Computed values

| compound | symmetry | system | method | computed smallest direct gap [eV] | experimental value |
|---|---|---|---|---|---|
| AlScYN3 | Cm | - | r²SCAN | 1.340 | - |
| AlGaIn4P6 | P3m1 | - | GGA-PBE | 0.742 | - |
| hafnium titanate (HfTiO4) | I41md | - | HSE | 4.160 | - |
| PTaBr8 | P2/m | - | PBE+D3(BJ) | 0.414 | - |
| SnGe4Te5 | Cm | +1.2% uniaxial strain along [100] | LDA | 0.407 | - |
| Cs2Pt3S2Se2 | Fmm2 | -1% biaxial strain in the (001) plane | GGA-PBE | 1.442 | - |
| ZnMgO2 | R-3m | - | GGA-PBEsol | 2.665 | ZnMgO2 (alloy, P63mc): band gap = 4.5 eV (film) |
| Sn2SbS2I3 | Cmc21 | - | GGA-PBE | 0.686 | Sn2SbS2I3 (orthorhombic, Cmcm): band gap = 1.65 eV |